1. cubic Sc-Ni compound ScNi(1 1 0) surface (No. 221), film thickness 4.4 Å: MACE-MPA-0 (machine-learned potential) surface energy σ 1.05 J/m^2
2. rhombohedral La-Ir-Ag compound La$_{2}$IrAg (No. 166): BEEF-vdW average v$_{F}$ 3.805 10⁵ m/s
3. orthorhombic Ta-W-Mo compound TaWMo$_{4}$ (No. 65): PET-OMat-S (machine-learned potential) (remark: without LO-TO splitting) highest optical phonon frequency at Γ 266 cm⁻¹
4. Bi2TaNbO8 (P2): DFT-r2SCAN median ħω of optical transitions 6.564 eV
5. Cd4S3Te (Cm), (010) surface, 4.2 Å film: DFT-r2SCAN computed energy band gap 2.73 eV
6. monoclinic Ti-Cu-In compound TiCu$_{9}$In$_{2}$ (No. 12), neutral In vacancy defect, 36 atoms/cell: r2SCAN+rVV10 average DOS within approximately ±0.4 eV of the Fermi level 0.499 states/eV per atom
7. tetragonal nickel antimonide Ni$_{6}$Sb (No. 123), Co substituting for Ni (site 2 of 3), on 1 of 24 sublattice sites: MS1 average DOS within approximately ±0.4 eV of the Fermi level 0.829 states/eV per atom, spin polarisation in the vicinity of the Fermi level -50.58 %, total magnetization of the cell 13.96 μ_B, highest spin moment of any atom 2.055 μ_B
8. Co2Ru4Ge2Si (Amm2): optPBE-vdW average DOS within approximately ±0.4 eV of the Fermi level 1.143 states/eV per atom, spin polarisation in the vicinity of the Fermi level -30.96 %, highest spin moment of any atom 1.532 μ_B
9. sodalite-type Ca$_{4}$Al$_{6}$O$_{13}$, Pb substituting for Al, on 1 of 12 sublattice sites: DD-r2SCANH computed energy gap between occupied and unoccupied states 3.374 eV, total magnetization of the cell 1 μ_B, highest spin moment of any atom 0.193 μ_B
10. tetragonal ordered Hf$_{0.25}$Zr$_{0.75}$O$_{2}$ (No. 89): DFT-HSE06 density ρ 7.288 g/cc, avg. NN distance r$_{NN}$ 2.075 Å, unit-cell parameter a 5.105 Å, unit cell dimension c 5.072 Å, avg. distance from Zr to its 4 NNs 2.101 Å, avg. distance from Hf to its 4 NNs 2.197 Å
11. orthorhombic Mg-Cd-Hf-Bi compound Mg$_{3}$CdHf$_{4}$Bi$_{4}$ (No. 38): DFT-PBEsol average DOS within approximately ±0.4 eV of the Fermi level 0.456 states/eV per atom, energy relative to the composition-weighted average of MgHfBi and CdHfBi in their I4/mmm forms 2.454 meV atom⁻¹
12. tetragonal cesium lithium bromide CsLi$_{2}$Br$_{3}$ (No. 115): DFT-HSE06 unit-cell parameter a 4.265 Å, unit cell dimension c 10.01 Å
13. hexagonal YH$_{3}$O$_{3}$: PET-OMAD-S+D3(BJ) (machine-learned potential) average volume per atom 8.2 Å³ per atom [experimental value: volume = 8.59 Å³/atom (diffraction)]
14. L12 PdCu$_{3}$: vdW-DF2 average DOS within approximately ±0.4 eV of the Fermi level 0.337 states/eV per atom
15. hexagonal rubidium cobalt chloride RbCoCl$_{3}$ (No. 194): DFT-PBEsol average DOS within approximately ±0.4 eV of the Fermi level 0.681 states/eV per atom, spin polarisation in the vicinity of the Fermi level -77.46 %, highest spin moment of any atom 2.456 μ_B [experimental value: ordered moment = 3.19 μB (for Co, give or take 0.14, the moment's component along c, at 1.5 K, by neutron diffraction, on a powder)]
16. monoclinic cesium vanadium chloride CsVCl$_{6}$ (No. 12): DFT-r2SCAN average volume per atom 30.7 Å³ per atom
17. tetragonal Y$_{2}$CoNi$_{3}$Si$_{3}$Ge (No. 115): PET-OMat-S (machine-learned potential) energy relative to the composition-weighted average of Y$_{2}$CoNi$_{3}$Ge$_{4}$ and Y$_{2}$CoNi$_{3}$Si$_{4}$ in their P-4m2 forms 8.236 meV atom⁻¹
18. Mo2Ge3 (C2/m), neutral Ge vacancy (site 3 of 3), 30-atom cell: DFT-PBEsol average DOS within approximately ±0.4 eV of the Fermi level 0.585 states/eV per atom
19. monoclinic La-Pd-Au compound La$_{2}$Pd$_{2}$Au$_{3}$ (No. 12), neutral Pd-on-Au antisite (12-fold site), 28-atom supercell, referenced to the pure elements: PET-MAD-S 1.6 (machine-learned potential) formation enthalpy -0.02 eV
20. orthorhombic Ta-Nb-Ni compound TaNbNi(1 0 0) surface (No. 70), film thickness 5.0 Å: DFT-r2SCAN surface energy σ 2.61 J/m^2
21. tetragonal Mg-Sc-Ir compound MgSc$_{5}$Ir$_{4}$(1 1 0) surface (No. 123), film thickness 6.6 Å: HISS computed energy band gap 0.00 eV
22. rhombohedral yttrium scandium aluminum nitride YSc$_{2}$AlN$_{4}$ (No. 166), neutral Al-on-Sc antisite, 32-atom supercell, referenced to the pure elements: DFT-PBEsol formation enthalpy 2.21 eV
23. FeCo6Pd (P3m1), (11-20) surface, 6.3 Å film: DFT-PBEsol average DOS within approximately ±0.2 eV of the Fermi level 1.040 states/eV per atom, spin polarisation in the vicinity of the Fermi level -67.57 %, highest spin moment of any atom 2.891 μ_B
24. trigonal ordered InP$_{0.5}$Sb$_{0.5}$(10-10) surface (No. 164), film thickness 3.4 Å: HISS computed energy band gap 0.00 eV
25. hafnium niobium germanide HfNb$_{2}$Ge, film, in (001) orientation,, slab thickness of about 8 Å, indexed in the ordered cell, Nb atoms nearest the surface replaced with Ta: DFT-PBEsol average DOS within approximately ±0.2 eV of the Fermi level 0.905 states/eV per atom
26. hexagonal Y-Au-In compound YAuIn (No. 189): DFT-r2SCAN (remark: doubtful) average DOS within approximately ±0.2 eV of the Fermi level 0.333 states/eV per atom
27. antifluorite Li$_{6}$CoO$_{4}$, Mn substituting for Li (site 2 of 2), 4.17% Mn doping: TASK total magnetization of the cell 16 μ_B, highest spin moment of any atom 4.098 μ_B
28. monoclinic Ru-Co-Ni-Al compound RuCo$_{2}$Ni$_{2}$Al$_{5}$(11-20) surface (No. 8), film thickness 8.1 Å: DFT-PBEsol vacuum work function 4.95 eV
29. tetragonal ordered In$_{0.2}$Al$_{0.8}$Sb(1 0 0) surface (No. 82), film thickness 14.8 Å: DFT-PBEsol ionisation energy 4.72 eV
30. tetragonal Rh-Cu-Al compound Rh$_{3}$CuAl$_{2}$ (No. 123), neutral Cu vacancy defect, 24-atom supercell, referenced to the pure elements: DFT-r2SCAN formation enthalpy 1.54 eV
31. monoclinic Sc-Fe-Cu compound Sc$_{8}$FeCu$_{2}$ (No. 12): BEEF-vdW average DOS within approximately ±0.4 eV of the Fermi level 0.881 states/eV per atom
32. monoclinic In$_{2}$Al$_{3}$P$_{2}$As$_{3}$ (No. 8), Sn substituting for Al (next to 1 As and 3 P), on 1 of 15 sublattice sites: DFT-HSE06 (remark: doubtful: it includes the strain energy of another functional's geometry) ΔE$_{sub}$ 2.28 eV